First-principles data

PbBiO2I [C2/m]
functional: r2SCAN meta-GGA
volume: 22.9 Å³/atom

TlVS3 [P63mc]
functional: r2SCAN+rVV10
volume: 22.0 Å³/atom

CaMnTc2O6 [R3]
functional: r2SCAN+U
calculated band gap: 1.37 eV

NiReO3 [P-31c]
functional: r2SCAN+U
volume: 10.0 Å³/atom

TlPO3 [Pnma]
functional: r2SCAN+rVV10
net magnetization: 0.00 Bohr magnetons per atom

KBaPt3Au [R3m]
functional: r2SCAN meta-GGA
calculated band gap: 0.00 eV

NaMn4AsSe3 [P4mm]
functional: r2SCAN+rVV10
density: 3.91 g/cm³
E_compound − E_competing phases: 79 meV per atom
cohesive energy: 3.68 eV atom⁻¹

VI3 [Fddd]
functional: r2SCAN+rVV10
net magnetization: 0.50 Bohr magnetons per atom
measured: VI3 (R-3): saturation moment per atom 0.3 μB (magnetization)

Be3As2 [P-4m2]
functional: DFT (PBE)
calculated band gap: 0.29 eV

FeRh3 [I4/mmm]
functional: r2SCAN meta-GGA
highest magnetic moment on any atom: 3.37 Bohr magnetons
spontaneous magnetization: 0.00 T
abs(P(EF)): 0.0 %
FM stabilisation energy against the most favourable competing order: -40 meV per magnetic atom

SmHg [Pm-3m]
functional: DFT (PBE)
E_f: -0.49 eV atom⁻¹

rock-salt NaF
functional: an optimally tuned hybrid
calculated band gap: 12.37 eV
measured: band gap 11.5 eV (approximate value)